1. BaCoNpO₆ (No. 149): r2SCAN+U number of electrons in occupied 5p states per Ba atom 5.9, VBM-referenced center of mass of the occupied Ba 5p partial DOS -10.68 eV, number of electrons in occupied 3d states per Co atom 7.1, VBM-referenced center of mass of the occupied Co 3d partial DOS -2.28 eV, number of electrons in occupied 6d states per Np atom 1.7, VBM-referenced center of mass of the occupied Np 6d partial DOS -4.04 eV
2. LaCrSi₂ (No. 63): r²SCAN mean atoms-in-molecules (AIM) charge on La 1.43 e, mean atoms-in-molecules (AIM) charge on Cr 0.46 e, mean atoms-in-molecules (AIM) charge on Si -0.94 e
3. Ti2Ag (Cmcm): r²SCAN heat of formation 0.02 eV atom⁻¹; vs observed: Ti2Ag (I4/mmm): formation enthalpy = -6.901 kJ/mol (powder, direct synthesis calorimetry)
4. Sn₄SI₆ (No. 12): HSE computed band-gap energy 1.75 eV
5. monoclinic ZrMo₂O₈ (No. 15): r²SCAN compression modulus 103 GPa; vs observed: ZrMo2O8 (α, P-31c): bulk modulus = 17 GPa
6. Cr₂S₂IBr (No. 25): r2SCAN+rVV10 number of electrons in occupied 4p states per Br atom 5.4, VBM-referenced center of mass of the occupied Br 4p partial DOS -2.82 eV
7. LaPtAg (No. 63): r²SCAN average Bader volume of La 21.0 Å3, average Bader volume of Pt 24.8 Å3, average Bader volume of Ag 24.5 Å3
8. Mg₇Bi (No. 225): r²SCAN bismuth 6s density of states at the Fermi energy per eV per bismuth atom 0.010, bismuth 6p density of states at the Fermi energy per eV per bismuth atom 0.46
9. Ti₃Nb₂Mo₃ (No. 71): r²SCAN compression modulus 167 GPa
10. Sc₃PtGe₃ (No. 12): r²SCAN average Bader volume of Sc 11.8 Å3, average Bader volume of Pt 24.1 Å3, average Bader volume of Ge 23.3 Å3
11. Mg4InSn3 (Pmmm): r²SCAN average volume per atom 23.3 Å^3/atom
12. Rb3Cu2HgCl9 (P-3m1): r2SCAN+U+rVV10 Cu-site μ_spin magnitude (incl. SOC) 0.39 μB
13. C7H7NO2 (P21): r2SCAN+SOC band gap Eg including spin-orbit coupling (r2SCAN) 3.78 eV
14. BiCu₂VO₆ (No. 2): r²SCAN effective density of states in the valence band at room temperature 1.4e+20 cm⁻³, splitting between the top valence band and the next same-spin band 0.00 eV, absolute VBM↑–VBM↓ separation 0.03 eV
15. TaWAl₆ (No. 123): r²SCAN imaginary dielectric function ε2 (interband only) at 3 eV 25, imaginary dielectric function ε2 (interband only) at 5 eV 13
16. V₅Al (No. 65): r²SCAN density of electronic states at εF 0.79 per eV per atom
17. Y₂Mg₃Ag (No. 25): r²SCAN magnetic polarization J 0.035 T, spin polarization at EF 15 %
18. Mg2Pd8Zn (P4/mmm): r²SCAN average volume per atom 15.5 Å^3/atom
19. C₁₂H₁₆Cl₂MnN₂O₃ (No. 2): r2SCAN+rVV10 conduction-band effective mass 11.00 m_0
20. Cu₆ZnAl₅ (No. 71): r²SCAN width of the energy range where the principal components of Re ε differ in sign 0.00 eV, mean imaginary part of the interband dielectric function from 800 to 2500 nm 33
21. Na₂Au₂SeS (No. 38): r2SCAN shifted to the HSE06 gap photon energy at which the direct absorption coefficient reaches 1 μm⁻¹ 3.26 eV, computed E_onset − Eg 0.43 eV, photon energy at which the direct absorption coefficient reaches 10 μm⁻¹ 3.62 eV, α_dir(589 nm) 0.00 per μm, theoretical maximum power conversion efficiency of a 0.5 μm thick solar cell from direct absorption 2.8 %
22. ScMgPtAg (No. 216): r²SCAN number of electrons in occupied 3d states per Sc atom 1.9, EF-referenced center of mass of the occupied Sc 3d partial DOS -2.41 eV, number of electrons in occupied 5d states per Pt atom 9.2, EF-referenced center of mass of the occupied Pt 5d partial DOS -3.39 eV, number of electrons in occupied 4d states per Ag atom 9.8, EF-referenced center of mass of the occupied Ag 4d partial DOS -5.56 eV
23. Ba2ZnAs2 (Cmc21): r2SCAN+rVV10 bandgap pressure coefficient αP 19.5 meV/GPa, computed volumetric deformation potential of the energy gap -0.68 eV, computed logarithmic volume derivative of the minimum direct bandgap -1.29 eV, bulk modulus 34.8 GPa
24. AgBiSnSe3 (P21/m): r2SCAN+rVV10 energy spacing of the two uppermost valence bands 0.25 eV
25. LaMo₂Ge₂C (No. 123): r²SCAN resistivity–mean free path product along the worst axis 22.4 ×10⁻¹⁶ Ω m²
26. Rb₂AlH₂F₃ (No. 65): r²SCAN number of electrons in occupied 2p states per F atom 5.7, VBM-referenced center of mass of the occupied F 2p partial DOS -3.89 eV
27. NiO₂ (No. 194): HSE computed band-gap energy 2.71 eV
28. RbYSnCl6 (P312): r2SCAN+rVV10 energy spacing of the two uppermost valence bands 1.46 eV
29. Ca₃TeSe₂ (No. 71): r2SCAN+rVV10 Pugh's ratio B/G 1.48, longitudinal sound velocity vL 4.80 km s⁻¹, transverse elastic wave velocity vt 2.86 km s⁻¹, average elastic wave velocity vm 3.17 km s⁻¹, Debye temperature θD 311 K, minimal lattice thermal conductivity (k_min) 0.64 W/m·K
30. Sr₃Cu₂Cd₂As₄ (No. 164): r²SCAN copper electric field gradient (Vzz) 9.05 ×10²¹ V/m², asymmetry parameter η of the Cu EFG tensor 0.00, magnitude of e²qQ/h at the Cu site 48.1 MHz, position of the highest-frequency peak in the copper NQR spectrum 24.1 MHz, cadmium electric field gradient (Vzz) 4.36 ×10²¹ V/m², asymmetry parameter η of the Cd EFG tensor 0.00
31. Sc₈As₃SeS₄ (No. 166): r²SCAN heat of formation -1.90 eV atom⁻¹
32. RhAu₂Ga₈ (No. 12): r²SCAN bare intraband plasma frequency ħω_p 5.81 eV, minimum principal-axis bare plasma energy ħω_p,min 5.49 eV, lowest plasmon energy ħω_pl 14.43 eV, −ε1/ε2 at 633 nm 0.71, solar absorptance of an opaque sample 26 %, VLT (10 nm film) 17 %